DFT results

Task: estimate the DFT-r2SCAN result for Rh6Sn4B [P-6m2, hexagonal].
Answer: volume 17.2 Å³ per atom
As measured, Rh6Sn4B (P63/mmc) has a volume of 16.88 Å³/atom (diffraction).

Q: What does DFT-r2SCAN give for SiO2 [I4132, cubic]?
A: The volume is 26.2 Å³ per atom.
Measurements on SiO2 (P3221) find a volume of 13.03 Å³/atom (diffraction).

Q: What does DFT-r2SCAN give for HfCrC [P4/nmm]?
A: The volume is 13.0 Å³ per atom.

Q: What does r²SCAN+rVV10 give for Au2P3 [C2/m, monoclinic]?
A: The volume is 18.9 Å³ per atom.
In the lab, it shows a volume of 18.77 Å³/atom (diffraction).

Q: What does r²SCAN+rVV10 give for Na2LiScBi2 [P-4m2, tetragonal]?
A: The volume is 29.2 Å³ per atom.

Q: What does DFT-r2SCAN give for KLu(SO4)2 [C2, monoclinic]?
A: The volume is 13.8 Å³ per atom.

Task: estimate the DFT-r2SCAN result for Sc2Ti5B8O2 [Immm].
Answer: volume 9.6 Å³ per atom

Q: What does DFT-PBE give for LiLaRh4B4 [F222, orthorhombic]?
A: The volume is 14.5 Å³ per atom.